[DFT-HSE06] Li3AgI4 in Pmm2: V/N = 34 Å³/atom
[DFT-PBEsol] Ta₂Mo₂CN₃ in P3m1, No. 156, -0.5% [0001] uniaxial strain: V/N = 10 Å³/atom
[rev-vdW-DF2] ordered ZrI₀.₅Cl₀.₅Br₂ in Cm, No. 8 (remark: doubtful: it relaxed to a cell whose proportions differ from the given one's by over 8%): V/N = 31 Å³/atom
[SevenNet-l3i5 (machine-learned potential)] Ti2FeCo in P4/mmm: V/N = 13 Å³/atom
[DFT-PBEsol] CsMnC₃N₃ in Fm-3m, No. 225, -0.75% [111] uniaxial strain: V/N = 15 Å³/atom
[SOGGA] Ir₆CoNi in C2/m, No. 12, magnetic configuration: parallel: V/N = 13 Å³/atom
[DFT-HSE06] Ca2Ag8BiSb in P-4m2: V/N = 22 Å³/atom
[DFT-HSE06] B-Ta2O5 in C2/c, -1% biaxial strain in the (100) plane: V/N = 12 Å³/atom [experiment: unstrained Ta2O5 (Pmmm): volume 12.73 Å³/atom (diffraction)]